DFT results

Task: estimate the DFT (r2SCAN) result for Ag18CuN6Se5O18 [P3].
Answer: shear modulus 12 GPa and Young's modulus 34 GPa

In experiments on LiBaSb (P63/mmc), the volume is 31.22 Å³/atom (293 K, diffraction).
Q: What does r2SCAN+rVV10 give for LiBaSb [P6_3/mmc]?
A: The volume is 31.7 Å³ per atom.

Task: estimate the derived from a search for surface states (r2SCAN+rVV10) result for Ag2Ga2Te3S [C2] (remark: may differ on a face or cut of like energy).
Answer: share of the crystal's semilocal gap that the face keeps 100 %

Task: estimate the DFT (r2SCAN) result for Rb2MnAs2 [Ibam].
Answer: density 3.77 g/cm³, energy above competing phases 102 meV/atom, cohesive energy 2.61 eV/atom and states at Fermi level 0.43 per eV per atom

Q: What does DFT (r2SCAN) give for O in an interstitial position (O_i) in anti-NiAs-type NbN?
A: The binding energy of one added O atom is -0.84 eV, the volume that one added O atom takes up is 10.7 Å³ and the change of the cell's net moment with one O atom added is 0.00 μB.

Q: What does DFT (r2SCAN) give for ScAsTe [Pnma] (remark: no self-trapped carrier was found)?
A: The electron self-trapping energy is 0.00 eV and the self-trapping energy of an electron on a metal or metalloid is 0.00 eV.

Q: What does r2SCAN+rVV10 give for CsBaBi [Pnma]?
A: The shear modulus is 7 GPa and the Young's modulus is 19 GPa.

Task: estimate the r2SCAN+rVV10 result for CsTl2BS3 [P2_1/m].
Answer: volume 27.5 Å³ per atom

Task: estimate the r2SCANh result for YBi7Si8O28 [C2].
Answer: calculated band gap 3.73 eV

Q: What does DFT (r2SCAN) give for interstitial Fe in SrAl2O4 [P21]?
A: The binding energy of one added Fe atom is -4.42 eV, the volume that one added Fe atom takes up is 10.9 Å³ and the change of the cell's net moment with one Fe atom added is 2 μB.

Task: estimate the r2SCAN+U result for GaMoF6 [R-3].
Answer: energy of formation -2.86 eV per atom

Task: estimate the DFT (r2SCAN) result for CaCu5 (11-20) [P6/mmm].
Answer: surface energy 1.36 J/m²

In experiments on Mg2Si (Fm-3m), the density is 1.99 g/cm³ (antifluorite).
Task: estimate the r2SCAN+rVV10 result for Mg2Si [Fm-3m].
Answer: density 2.02 g/cm³, energy above competing phases -79 meV/atom and cohesive energy 3.02 eV/atom

Task: estimate the DFT (r2SCAN) result for Sc8Ti9InB36 (01-12) [R-3m].
Answer: surface energy 2.64 J/m²

Task: estimate the r2SCAN+rVV10 result for Ag16BiGa8Al7Te32 [I-4].
Answer: density 5.72 g/cm³, energy above competing phases 15 meV/atom and cohesive energy 3.18 eV/atom

Q: What does DFT (r2SCAN) give for Ta5Nb5Mo2 [C2/m]?
A: The shear modulus is 40 GPa and the Young's modulus is 112 GPa.